Simulation summary

At the r2SCAN+rVV10 level, CoPt intermetallic (Pm-3m, no. 221) shows an E_f of 0.0 eV/atom. In the lab, CoPt (P4/mmm) shows a formation enthalpy of -25 kJ/mol (thermochemical compilation).

According to PET-OMat-S (machine-learned potential), Cd2SSe (P3m1, no. 156) (remark: without LO-TO splitting) has a highest optical phonon frequency at Γ of 247 1/cm.

At the DFT (PBE) level, BiO8Si2Ta (I-4m2, no. 119) shows a cell volume per atom of 12 Å³ per atom.

According to DFT (PBE), brownmillerite In2O5Sr2 has a calculated Eg (direct) of 1.034 eV.

According to r2SCAN meta-GGA, indium gallium arsenide (In5GaAs6) (P-4m2, no. 115) (at 1.5 GPa) has a unit-cell parameter a of 4.232 Å, a cell length c of 17.99 Å, a crystallographic density Dx of 5.635 g/cc, a nearest-neighbor distance averaged over all atoms of 2.583 Å, a shortest center-to-vertex distance in the In coordination polyhedron of 2.613 Å and a maximum first-shell In–neighbour separation r_max of 2.619 Å.

According to PW91, alpha-quartz O2Si has an energy difference ΔE with respect to the C2221 phase of 7.11 meV per atom.

At the r2SCAN meta-GGA level, barium bismuth niobium oxide (Ba2BiNbO6) (I4/m, no. 87) shows a direction-averaged hole mass mh (harmonic mean) of 0.389 m0.

At the DFT (PBE) level, AgInSeTe (I212121) (-0.8% biaxial strain in the (001) plane) shows a maximum first-shell Te–neighbour separation r_max of 2.828 Å and a strain component in the direction normal to (001) of 1.121 %.